First-principles data

Q: What does DFT (LDA) give for a (110)-oriented cubic GaP surface (thickness t = 11.5 Å)?
A: The surface energy σ is 1.01 J m-2.
As measured, it has a surface energy of 1.9 J/m² (zinc-blende, (110) face).

Task: estimate the DFT (LDA) result for a (110)-oriented 3C-CSi surface (H-terminated 6.2 Å slab).
Answer: valence band maximum below the vacuum level 5.32 eV

Task: estimate the HSE06@PBE result for a (11-20)-oriented A-type O3Y2 surface (thickness t = 5.5 Å).
Answer: computed direct band gap 3.755 eV
In the lab, bulk O3Y2 (bixbyite, Ia-3) shows a band gap of 5.5 eV.

Q: What does DFT-PBE give for the As_O defect (site 6 of 6) in MoO12W3 (P4, no. 75) (site fraction 1/24) (remark: doubtful: the moment doesn't fit the electron count, so bands are partly filled on this k-mesh)?
A: The total spin moment per cell is 1.649 Bohr magnetons and the largest on-site spin moment is 0.573 Bohr magnetons.

Task: estimate the MACE-MPA-0 (machine-learned potential) result for La2FeAlO6 (R-3) (remark: not the ground state).
Answer: elastic tensor component C44 73.81 GPa

Q: What does DFT-PBEsol give for the V_O (q = 0) defect (3-fold site) in NbO4Y (P2/c, no. 13) (24-atom cell, μi = μi(pure element))?
A: The defect formation energy is 6.38 eV.

Q: What does DFT-PBEsol give for a (11-20)-oriented CdHg4Te5 surface (R3m, no. 160) (thickness t = 9.2 Å)?
A: The EA is 4.24 eV.

Task: estimate the DFT-PBEsol result for a neutral H interstitial in cotunnite-type CaH2 (Pnma) (24-atom cell, Ca-rich) (remark: doubtful: it includes the strain energy of another functional's geometry).
Answer: defect formation energy 2.50 eV

Q: What does rSCAN give for the B_i (q = 0) defect in CaMgNi4 (F-43m, no. 216) (24-atom cell, μi = μi(pure element)) (remark: doubtful: it includes the strain energy of another functional's geometry)?
A: The defect formation energy is 0.89 eV.

Q: What does DFT (LDA) give for a (11-20)-oriented Al2PSb surface (P3m1, no. 156) (thickness t = 10.2 Å)?
A: The valence band maximum below the vacuum level is 5.15 eV.

Task: estimate the PBE0 result for CdMgO6Zn4 (R3, no. 146).
Answer: computed band gap Eg 3.27 eV

Q: What does DFT-PBEsol give for the I_Se defect (site 2 of 8) in Cd5Hg2Se8Zn (Cm, no. 8) (I doping level: 12.5%)?
A: The computed maximum bandgap in the neighbourhood of the Fermi energy is 0.260 eV and the computed energy of the lowest unoccupied state relative to the highest occupied state is 0.000 eV.

Task: estimate the DFT-HSE06 result for a neutral As vacancy in InAs (Imm2) (under +2.25% of biaxial strain in the (110) plane, 32-atom cell).
Answer: computed maximum bandgap in the neighbourhood of the Fermi energy 0.503 eV, computed energy of the lowest unoccupied state relative to the highest occupied state 0.000 eV and largest on-site spin moment 0.041 Bohr magnetons
In experiments on undoped InAs (cubic, F-43m), the band gap is 0.36 eV (300 K).

Task: estimate the PET-OMAD-S (machine-learned potential) result for HfN4Ti3 (C2/m, no. 12).
Answer: formation enthalpy -1.94 eV per atom

Q: What does DFT-HSE06 give for a (110)-oriented GePtZr surface (F-43m, no. 216) (thickness t = 8.7 Å)?
A: The computed direct band gap is 0.353 eV.

Q: What does PBE0@PBE give for Al2O3 (R-3, no. 148)?
A: The computed direct band gap is 8.490 eV.
In the lab, Al2O3 (α (corundum), R-3c) shows a band gap of 9.0 eV (approximate value).

Q: What does GFN1-xTB (tight binding) give for Si3C (P3m1)?
A: The near-Fermi-level density of states (DOS, window half-width ≈ 0.4 eV) is 0.180 states/eV per atom.

Q: What does DFT-PBEsol give for O7Sc2SiTi (Cm, no. 8)?
A: The G_Hill is 57.58 GPa, the E_Hill is 152.7 GPa, the frequency of the highest optical mode at Γ in the computed cell is 994.7 1/cm, the mixing enthalpy with respect to C2/m Sc2Si2O7 and C2/m Sc2Ti2O7 is 7.622 meV/atom, the ν_VRH is 0.326 and the longitudinal sound velocity vl (polycrystalline) is 8.066 km s⁻¹.

Q: What does DFT-PBEsol give for Ag7Au5In2Sn2 (I-42m)?
A: The formation enthalpy is -0.09 eV per atom.

Task: estimate the AM05 result for the (010) surface of Fe2Co (Fmmm) (7.9 Å film).
Answer: total magnetic moment per atom 2.32 μB per atom

Task: estimate the MS2 result for the Ga_Si defect (next to 3 Ge and 1 Si) in GeSi2 (P3m1, no. 156) (site fraction 1/16) (remark: doubtful: it includes the strain energy of another functional's geometry).
Answer: substitution energy 0.67 eV

Q: What does WC give for the (110) surface of Cu2InAl3 (Fmm2) (8.6 Å film)?
A: The work function is 4.07 eV.

Task: estimate the DFT-r2SCAN result for CdI2-type Se2Sn (remark: doubtful: it includes the strain energy of another functional's geometry).
Answer: formation enthalpy -0.42 eV per atom
In the lab, it shows a formation enthalpy of -124.7 kJ/mol, or -0.4308 eV/atom (298 K).

Q: What does PBEsol+D3(BJ) give for Al2NP (P3m1, no. 156) (remark: doubtful: it includes the strain energy of another functional's geometry)?
A: The formation enthalpy is -0.71 eV per atom.